DFT results

formula & symmetry & case & observed & method & remark & result \\
\hline
SnSe2 & - & 2D slab & - & GGA-PBEsol & - & VBM depth below vacuum 5.98 eV \\
ordered PtPdGe0.5Si1.5 & Pm & - & - & GGA-PBEsol & - & D(E) averaged from about 0.2 eV below to about 0.2 eV above EF 0.260 states/eV per atom \\
MnP-type NiSi & - & sheared by +4.5% between the [010] and [100] axes & - & GGA-PBE & - & D(E) averaged from about 0.2 eV below to about 0.2 eV above EF 0.266 states/eV per atom \\
Sc6InN7 & Immm & +2.25% shear strain between [100] and [001] & - & PET-MAD-S 1.6 (machine-learned potential) & - & elastic strain energy 2.276 meV per atom; shear stress τ 2.889 GPa \\
Cd8PdV3 & P4/mmm & - & - & optB86b-vdW & not the ground state & D(E) averaged from about 0.4 eV below to about 0.4 eV above EF 0.847 states/eV per atom; DOS spin polarization near EF 25.64 %; maximum local spin moment 2.450 Bohr magnetons \\
ordered W0.5Mo0.5Se1.75Te0.25 & Cm & -0.75% biaxial strain parallel to (100) & - & r2SCAN+rVV10 & - & a-axis lattice constant 27.32 angstrom; b-axis length 3.308 angstrom; c-axis length 5.723 angstrom; ρ_calc 8.140 g/cm³; mean distance to the closest neighbouring atom 2.538 angstrom; shortest Se–X distance (X in the first shell) 2.516 angstrom \\
InCuPCl & I212121 & +1% biaxial strain parallel to (001) & - & MACE-MPA-0 (machine-learned potential) & doubtful: it relaxed to a cell whose proportions differ from the given one's by over 8% & average volume per atom 27.1 Å³/atom \\
Al8Ni4Co3Rh & P4/mmm & - & - & DFT-LDA & - & a-axis lattice constant 2.831 angstrom; c-axis length 22.77 angstrom; ρ_calc 6.646 g/cm³; mean distance to the closest neighbouring atom 2.446 angstrom; shortest Rh–X distance (X in the first shell) 2.538 angstrom; longest Rh–neighbour distance in the first coordination sphere 2.983 angstrom \\
ordered Ge0.5Si0.5O2 & C2221 & sheared by +2.4% between the [010] and [100] axes & - & PET-OMAD-S (machine-learned potential) & - & elastic strain energy 0.616 meV per atom; shear stress τ 0.573 GPa \\
berndtite (SnS2) & P-3m1 & -1.2% biaxial strain parallel to (0001) & - & revPBE+D3(BJ) & - & elastic strain energy 2.931 meV per atom; ⟨σ∥⟩ (tension positive) -1.858 GPa \\
W2NbTa2C5 & R-3m & +1.5% biaxial strain parallel to (0001) & - & GGA-PBEsol & - & elastic strain energy 9.216 meV per atom; ⟨σ∥⟩ (tension positive) 9.165 GPa \\
ordered In0.5Al0.5P0.5As0.5 & Pmm2 & - & - & r²SCAN & without LO-TO splitting & top zone-centre optical mode 400 cm⁻¹ \\
GeSi2O6 & C2 & - & - & GLLB-SC & - & calculated band gap 7.86 eV \\
ordered Hf0.5Ti0.5C & R-3m & -2.25% biaxial strain parallel to (0001) & - & PW91 & - & D(E) averaged from about 0.2 eV below to about 0.2 eV above EF 0.147 states/eV per atom \\
ordered W0.25Mo0.75Se2 & P-6m2 & - & - & PBE0 & - & calculated band gap 1.85 eV \\
Li3Fe3PdO8 & R-3m & - & - & HSE & - & net magnetic moment μ 1.00 μB per atom \\
Re3B & Cmcm & 15 GPa & Re3B (Cmcm) at ambient pressure: volume 12.21 Å³/atom (diffraction) & GGA-PBEsol & - & average volume per atom 11.8 Å³/atom \\
BSb & - & sheet & - & GGA-PBEsol & - & a-axis lattice constant 3.701 angstrom; mean distance to the closest neighbouring atom 2.137 angstrom; vertical distance between the top and bottom atoms 0.000 angstrom; shortest Sb–X distance (X in the first shell) 2.137 angstrom; longest Sb–neighbour distance in the first coordination sphere 2.137 angstrom \\
Cd2MgS3 & I-4m2 & - & - & HSE06@PBE & - & calculated minimum direct band gap 2.566 eV \\
ordered BiSbSe1.5S0.5Te & R3m & - & - & r2SCAN+rVV10 & - & effective mass of electrons 0.15 m0 \\
GeS & F-43m & - & GeS (Pnma): volume 20.54 Å³/atom (diffraction) & r²SCAN & - & average volume per atom 27.6 Å³/atom \\
CdHgTe2 & P3m1 & -3% uniaxial strain along [11-20], other dimensions held & - & GGA-PBEsol & - & frequency of the lowest Γ-point optical mode (negative values denote imaginary frequencies) 19.88 cm⁻¹ \\
rock-salt BaTe & Fm-3m & - & bulk modulus 34.1 GPa (298 K, isothermal) & PET-OMat-S (machine-learned potential) & - & K0 28 GPa \\
YNbO4 & Cmmm & - & - & GGA-PBE & - & hole effective mass mh* harmonically averaged over directions 2.363 m0 \\